Volume: theory against experiment

C8H14O12Zn (P-1)
- calculated, r²SCAN+rVV10: 8.52 Å³/atom
- measured: 9.15 Å³/atom (298 K, diffraction)

C4H8Br4O2Sn (Pbcn)
- calculated, r²SCAN+rVV10: 14.19 Å³/atom
- measured: 14.56 Å³/atom (298 K, diffraction)

Hg2TeO3 (Pma2)
- calculated, rVV10: 20.36 Å³/atom
- calculated, r²SCAN+rVV10: 19.43 Å³/atom
- calculated, r²SCAN+D4: 20.05 Å³/atom
- calculated, MACE-MPA-0+D3(BJ) (machine-learned potential): 20.81 Å³/atom
- calculated, PBE+D3(BJ): 20.03 Å³/atom
- calculated, r²SCAN+D3(BJ): 19.63 Å³/atom
- measured: 19.69 Å³/atom (diffraction)

Ba2Ca(BO3)2 (C2/m)
- calculated, PBE0: 13.89 Å³/atom
- calculated, HSE: 13.92 Å³/atom
- calculated, r²SCAN: 13.84 Å³/atom
- calculated, SevenNet-0 (machine-learned potential): 14.36 Å³/atom
- calculated, r²SCAN+rVV10: 13.61 Å³/atom
- calculated, SevenNet-l3i5 (machine-learned potential): 14.39 Å³/atom
- calculated, GGA-PBE: 14.23 Å³/atom
- calculated, GGA-PBEsol: 13.63 Å³/atom
- measured: 13.76 Å³/atom (diffraction)

Ba2Si3O8 (P21)
- calculated, rigid-ion Morse (force field): 16.06 Å³/atom
- calculated, PBEsol+D3(BJ): 14.96 Å³/atom
- calculated, r²SCAN: 15.72 Å³/atom
- calculated, PET-OMAD-S (machine-learned potential): 15.61 Å³/atom
- calculated, r²SCAN+D3(BJ)-ATM: 15.55 Å³/atom
- calculated, GGA-PBEsol: 15.5 Å³/atom
- measured: 15.67 Å³/atom (diffraction)

TiNiGa (P-62m)
- calculated, optB88-vdW: 13.87 Å³/atom
- calculated, r²SCAN: 13.62 Å³/atom
- calculated, PET-OMat-S (machine-learned potential): 13.92 Å³/atom
- calculated, DFT-LDA: 13.04 Å³/atom
- calculated, MACE-MPA-0 (machine-learned potential): 13.94 Å³/atom
- calculated, HSE: 13.62 Å³/atom
- calculated, GGA-PBE: 13.98 Å³/atom
- calculated, GGA-PBEsol: 13.43 Å³/atom
- measured: 14.08 Å³/atom (diffraction)

C2H6O6S2Zn (Cc)
- calculated, r²SCAN+rVV10: 10.11 Å³/atom
- measured: 10.58 Å³/atom (295 K, diffraction)

Cd4GeS6 (Cc)
- calculated, GGA-PBE: 24.81 Å³/atom
- calculated, HSEsol: 23.06 Å³/atom
- calculated, GGA-PBEsol: 22.96 Å³/atom
- calculated, HSE: 24.14 Å³/atom
- calculated, r²SCAN: 23.82 Å³/atom
- calculated, r²SCAN+rVV10: 23.26 Å³/atom
- calculated, PET-OMat-S+D3(BJ) (machine-learned potential): 23.29 Å³/atom
- calculated, r²SCANh: 23.76 Å³/atom
- measured: 23.09 Å³/atom (diffraction)
- measured: 23.06 Å³/atom (293 K, diffraction)

Ba4Y2Fe2O11 (Pmc21)
- calculated, r²SCAN: 15.66 Å³/atom
- calculated, HSE: 15.6 Å³/atom
- calculated, r²SCAN+U: 15.7 Å³/atom
- measured: 15.66 Å³/atom (diffraction)

MnSb (P63/mmc)
- calculated, PET-OMat-S (machine-learned potential): 20.14 Å³/atom
- calculated, GGA-PBE: 20.34 Å³/atom
- calculated, GGA-PBEsol: 18.79 Å³/atom
- calculated, revTPSS: 19.4 Å³/atom
- calculated, SevenNet-0 (machine-learned potential): 20.27 Å³/atom
- calculated, MACE-MPA-0 (machine-learned potential): 20.18 Å³/atom
- measured: 21.42 Å³/atom (diffraction)

C9H10Br2O (P-1)
- calculated, r²SCAN+rVV10: 10.76 Å³/atom
- measured: 11.26 Å³/atom (150 K, diffraction)

CH5NaO6P2 (P21/c)
- calculated, r²SCAN+rVV10: 10.02 Å³/atom
- measured: 10.54 Å³/atom (293 K, diffraction)

hexagonal FeSe
- calculated, GGA-PBEsol: 14.76 Å³/atom
- calculated, r²SCAN: 17.68 Å³/atom
- calculated, SevenNet-0 (machine-learned potential): 15.81 Å³/atom
- calculated, GGA-PBE: 16 Å³/atom
- calculated, MACE-MPA-0 (machine-learned potential): 16.03 Å³/atom
- calculated, r²SCAN+rVV10: 17.42 Å³/atom
- calculated, CHGNet 0.3.0 (machine-learned potential): 15.99 Å³/atom
- calculated, PET-OMat-S (machine-learned potential): 16.7 Å³/atom
- measured: 17.02 Å³/atom (diffraction)
- measured: 17.06 Å³/atom (diffraction)

layered antiperovskite Li7O2Br3
- calculated, MACE-MPA-0 (machine-learned potential): 14.47 Å³/atom
- calculated, r²SCAN+rVV10: 13.69 Å³/atom
- calculated, r²SCAN0: 13.7 Å³/atom
- calculated, PET-OMat-S (machine-learned potential): 14.28 Å³/atom
- calculated, GGA-PBE: 14.29 Å³/atom
- calculated, r²SCAN+D4: 13.75 Å³/atom
- calculated, GGA-PBEsol: 13.65 Å³/atom
- calculated, r²SCAN: 13.92 Å³/atom
- measured: 14.66 Å³/atom (diffraction)

C10H10Cl2HgN6O2 (P-1)
- calculated, optPBE-vdW: 11.45 Å³/atom
- calculated, HSE06+D3(BJ): 11.18 Å³/atom
- calculated, r²SCAN+rVV10: 10.69 Å³/atom
- calculated, r²SCAN+D3(BJ): 10.89 Å³/atom
- calculated, r²SCAN+D3(BJ)-ATM: 11.03 Å³/atom
- calculated, r²SCAN+rVV10+SOC: 10.73 Å³/atom
- calculated, rVV10: 10.91 Å³/atom
- calculated, HSE06+D3: 11.31 Å³/atom
- measured: 11.54 Å³/atom (298 K, diffraction)

K3AuSe13 (P2/c)
- calculated, r²SCAN+rVV10: 28.71 Å³/atom
- measured: 29.25 Å³/atom (diffraction)